Calculations on Al3InAs4 in P-43m (under uniaxial strain of +1% in the [110] direction, other dimensions fixed) with GW (G0W0 from PBE) yield a computed E_g^dir of 1.761 eV.
Calculations on CdZnSe2 in P63mc (under biaxial strain of +1.5% in the (0001) plane) with HSE06@PBE yield a computed E_g^dir of 1.611 eV. Measurements on unstrained CdZnSe2 (alloy, F-43m) find a band gap of 2.1 eV (experimental value quoted from Adachi's 2009 compilation).
With HSEsol, we obtain for an atomically thin sheet of SnSe2 a computed E_g^dir of 1.787 eV.
With MS2, we obtain for Janus SnSSe (under biaxial strain of +1.5% in the (0001) plane) a computed E_g^dir of 1.257 eV.